{"formula": "3R-tantalum(IV) selenide", "case": "under 4 GPa", "xc": "DFT-LDA", "calculated band gap [eV]": 0.00, "measured": "TaSe2 (R3m) at ambient pressure: band gap 0 eV (a metal, no gap)"}
{"formula": "RhAu3", "sg": "Pm-3m, No. 221", "xc": "DFT-LDA", "density of electronic states g(E) within roughly 0.4 eV on either side of the Fermi level [states/eV per atom]": 0.998, "arithmetic mean of the Voigt and Reuss shear moduli [GPa]": 33.10, "Young's modulus (Voigt–Reuss–Hill average) [GPa]": 94.42, "maximum phonon frequency at Γ (simulation cell) [cm-1]": 186.2, "enthalpy of mixing ΔH_mix with respect to pure Fm-3m gold and Fm-3m rhodium [meV atom⁻¹]": 179.4, "ν_H": 0.426}